Benchmark for YbCu4In (F-43m)

### Volume
| source | value | notes |
|---|---|---|
| r2SCAN | 15.26 Å³/atom | calculated |
| PBE | 15.88 Å³/atom | calculated |
| measured | 15.28 Å³/atom | diffraction |

### Lattice constant a
| source | value | notes |
|---|---|---|
| r2SCAN | 7.154 Å | calculated |
| measured | 7.158 Å | powder XRD |
| measured | 7.157 Å | diffraction |

### Band gap
| source | value | notes |
|---|---|---|
| r2SCAN | 0.00 eV | calculated |
| PBE | 0.00 eV | calculated |
| measured | 0 eV | C15b (AuBe5 type), a metal, no gap |

### Bulk modulus
| source | value | notes |
|---|---|---|
| r2SCAN | 108 GPa | calculated |
| measured | 100 GPa | 300 K |